Computed values

MgZnPI (space group P3m1), (11-20) surface, 4.3 Å film / DFT (PBE) / E_vac − E_CBM: 3.28 eV
zinc-blende ZnSe (space group F-43m), (110) surface, 7.9 Å film / DFT-LDA / E_vac − E_CBM: 3.94 eV; vs experimental value: electron affinity = 4.12 eV ((110) face, photoemission ionisation energy minus band gap)
(110) thortveitite-type Cd2As2O7 surface, 16.4 Å film / PBE+D3 / E_vac − E_CBM: 5.40 eV
(100) monoclinic GaAlO3 surface, 6.0 Å film / DFT (PBEsol) / E_vac − E_CBM: 4.22 eV
(010) In3PAsSb surface (space group Imm2, No. 44), 8.7 Å film / DFT (PBEsol) / E_vac − E_CBM: 4.06 eV
(010) fergusonite YNbO4 surface (space group C2/c, No. 15), 16.4 Å film / DFT (PBEsol) / E_vac − E_CBM: 3.83 eV
InAlSeTe, sheet / DFT (PBE) (remark: doubtful) / E_vac − E_CBM: 4.40 eV
(100) Al5As2Sb3 surface (space group I-4m2, No. 119), 4.2 Å film / LAK / E_vac − E_CBM: 3.57 eV
GaAlN2 (gallium aluminum nitride) (space group P4/mmm, No. 123), (110) surface plane, 10.3 Å film / BLYP / E_vac − E_CBM: 3.42 eV
(11-20) h-WO3 surface (space group P6/mmm, No. 191), 12.3 Å film / DFT (PBE) / E_vac − E_CBM: 6.26 eV; vs experimental value: WO3 (P21/c): electron affinity = 6.4 eV
In4TeSeS2 (space group Pm, No. 6), two-dimensional crystal, 2 layers / r2SCAN+D4 (remark: doubtful) / E_vac − E_CBM: 4.15 eV
GaS (gallium sulfide), two-dimensional crystal / PBE+D3 / E_vac − E_CBM: 3.68 eV
InOCl (space group Pmmn, No. 59), two-dimensional crystal, 1 layer / PBE+D3 / E_vac − E_CBM: 5.09 eV
Ga2AlAs2Sb (space group I-4m2), (100) surface, 4.2 Å film / DFT (PBE) / E_vac − E_CBM: 3.92 eV
(010) Ge2N2O surface (space group Cmc2_1, No. 36), 11.6 Å film / DFT (PBEsol) / E_vac − E_CBM: 4.78 eV
(11-20) Ge3Si surface (space group R3m, No. 160), 11.8 Å film, hydrogen-capped / r2SCAN meta-GGA / E_vac − E_CBM: 3.36 eV
(11-20) CuPt-ordered In2PAs surface, 8.4 Å film / DFT (PBEsol) / E_vac − E_CBM: 4.01 eV
HfPtSSe3 (space group Cm, No. 8), two-dimensional crystal, 2 layers / PBE+D3(BJ) (remark: doubtful) / E_vac − E_CBM: 4.80 eV
CuIn2PS2 (space group I-4m2), (100) surface, 8.0 Å film / HSE06 hybrid DFT / E_vac − E_CBM: 4.34 eV
Ti2S3Se (space group Cm), sheet, 1 layer / DFT-LDA / E_vac − E_CBM: 6.02 eV
HfTiO4 (hafnium titanium oxide) (space group P2/c, No. 13), (001) surface plane, 5.0 Å film / DFT (PBE) / E_vac − E_CBM: 3.16 eV
alpha-GeTe (space group R3m), (11-20) surface, 10.4 Å film / revPBE+SOC / E_vac − E_CBM: 4.07 eV; vs experimental value: GeTe (R3m): electron affinity = 4.2 eV (2e+20 carriers per cm³, from Al-Al2O3-GeTe junction, tunnelling)
CdP2SnS6 (space group R-3, No. 148), two-dimensional crystal, 3 layers / HSE06@PBE / E_vac − E_CBM: 3.72 eV
(11-20) wurtzite AlP surface (space group P6_3mc, No. 186), 11.7 Å film / DFT (PBE) / E_vac − E_CBM: 3.88 eV